Simulation summary

Tm2(CN2)3 (thulium carbodiimide) (space group R-3c) was studied in DD-RSH-CAM (remark: 4f levels left out), where its calculated E_g^dir − E_g (DD-RSH-CAM) equals 0.10 eV.
AlGeSe (space group P-3m1) was studied in r2SCAN+rVV10, where its ρ equals 4.09 g/cm³, its energy relative to competing phases equals 12 meV/atom and its E_coh equals 4.08 eV per atom.
Within r2SCAN+rVV10, Rh5CuIn6 (space group Pmmn) is found to have a formation energy per atom of -0.42 eV per atom.
Within the study of doping limits (r2SCAN+rVV10, against HSE06's band edges), Y2Te2Se (space group R-3m) is found to have an E_pin(p-type) − E_VBM of 0.44 eV and an n-type dopability limit below the conduction-band minimum (CBM) of -0.74 eV.
When BeAl2O4 (Pnma) is measured, the formation enthalpy is -2301 kJ/mol (298 K, Kubaschewski's thermochemical tables). BeAl2O4 (space group Pnma) was studied in HSE, where its formation energy per atom equals -3.09 eV per atom.
La2SmO3I3 (space group Cmme) was studied in r²SCAN (remark: 4f levels left out), where its calculated bandgap equals 3.97 eV.
As measured, Co2Fe0.5Cr0.5Si (alloy, cubic L2_1 Heusler, Fm-3m) has a saturation moment per atom of 1.1 μB (5 K, vibrating sample magnetometry up to 50 kOe). Within r²SCAN, CrFeCo4Si2 (space group P4/mmm) is found to have a magnetic moment per atom of 1.25 Bohr magnetons per atom.
the (50-2) Ir5Si4 surface (space group P21/m) was studied in r²SCAN, where its γ_surf equals 2.03 J m⁻².